| crystal | space group | functional | mean atomic volume [Å³/atom] | measured |
|---|---|---|---|---|
| Co2C | Pnnm | r2SCAN+rVV10 | 9 | volume 9.38 Å³/atom (diffraction) |